Computed values

[r2SCAN ΔSCF with a full core hole] Si(O)(O)–Si dimer terminated by H3CO on the left and OH on the right: O 1s shift = 0.26 eV, Si 2p shift of the left atom = 2.49 eV, Si 2p shift of the right atom = 0.97 eV
[BEEF-vdW] Pd6Ga2P (P-62m): net moment = 0.0 μB per atom
[our DFT code (PBEsol)] Si: silicon with 1 As and 3 Si added, in charge state +2, structure 10bf9e: energy from the start = -0.45 eV
[VASP (PBE)] layer of sphalerite-structure SiC 20 micrometres thick containing 4 × 10¹⁵ dopants per cubic centimetre (remark: an upper limit): log10 of the tunnelling current at breakdown = -20 A/cm²
[r2SCAN+rVV10] monazite-type LaAsO4 (No. 14): density-of-states mass of the electrons = 0.54 mₑ, electron mass in the lightest direction = 0.53 mₑ, electron mass in the heaviest direction = 0.59 mₑ, electrons' distance to the next band at their edge = 0.51 eV, density-of-states mass of the holes = 3.60 mₑ, hole mass in the lightest direction = 1.83 mₑ
[r2SCAN+rVV10] tetragonal ThPSe (No. 129): energy of formation = -1.7 eV per atom
[VASP (RPBE)] Pd3Au/Pd(111) system at a strain of −0.2% and a temperature of 60 °C: d-band centre = -1.53 eV, lowest exchange energy with the second layer = 0.37 eV, CO adsorption energy = -1.59 eV, CO coverage = 0.50 ML
[r2SCAN+rVV10] tetragonal HfPdPb (No. 129): density = 12.50 g/cm³, energy above competing phases = 217 meV/atom, cohesive energy = 5.05 eV/atom, states at Fermi level = 0.66 per eV per atom
[r2SCAN+rVV10] orthorhombic FeBrCl (No. 25): volume = 26 Å³ per atom
[VASP (PBE, initial state)] F–Si–O–Si–Br dimers at −1% strain: O 1s shift = -0.35 eV, Si 2p shift of the left atom = 0.86 eV
[r2SCAN+rVV10] trigonal Cs3Sb2Br9 (No. 164): calculated band gap = 2.0 eV [observed: optical gap 2.3 eV (powder)]
[r2SCAN] orthorhombic TlCu4Ga3Cl16 (No. 21): net moment = 0.0 μB per atom
[VASP (PBEsol with hybrid band edges)] InAs incorporating 47% GaAs and 10^19.3 zinc atoms per cm³, grown at 500 °C with anion share 0.85 under a hydrogen pressure of 10^−1 bar and subsequently heat-treated at 400 °C: log10 of the holes per cm³ = 19.25, acceptor level = 0.0190 eV, log10 of the compensating charge per cm³ = 17.95, log10 of the solubility per cm³ = 19.29, supersaturation = 0.00330 eV
[HSE (33% exact exchange) defect energies in mass action] SnS with a SnSe content of 10% and sodium doping of 10^17.8 cm⁻³, for a growth temperature of 300 °C and an anion share of 0.85 (remark: an upper limit): log10 of the compensating charge per cm³ = 12
[r2SCAN] CaZn26S27 (F-43m): density = 4.02 g/cm³, energy above competing phases = 26 meV/atom, cohesive energy = 3.23 eV/atom
[PBEsol against the same mixture] cubic Y8N7 (No. 225), compare: mixture: energy in PBEsol above the mixture of its competing phases = 2 meV per atom
[r2SCAN] NaSi (C2/c): energy of formation = -0.1 eV per atom
[r2SCAN] orthorhombic Zr5Ga2Si (No. 63): net moment = 0.0 μB per atom
[r2SCAN] orthorhombic Cs2MgF4 (No. 62): net moment = 0.0 μB per atom
[golden rule with model ε(q) on k·p from HSE with spin-orbit coupling, exact exchange interpolated by composition] In2AsP (ε = +0.6%): log10 of the direct electron Auger coefficient Cn = -29.59 cm⁶/s
[r2SCAN+rVV10] NaLu3C (P-3m1): volume = 25 Å³ per atom
[r2SCAN] SrMgPt (Pnma): energy of formation = -0.8 eV per atom
[our DFT code (PBE)] Rh(111) surface under −1% strain at 60 °C and 100 Pa: lowest exchange energy with the second layer = 0.00 eV, barrier of O + H = 1.08 eV, log10 of the cleaning time in seconds = 2.41
[HSE (33% exact exchange) defect energies in mass action] ZnTe with a CdTe content of 5% and phosphorus doping of 10^19.75 cm⁻³, for a growth temperature of 1000 °C and an anion share of 0.2: log10 of the holes per cm³ = 19.67, log10 of the solubility per cm³ = 19.68, supersaturation = 0.0293 eV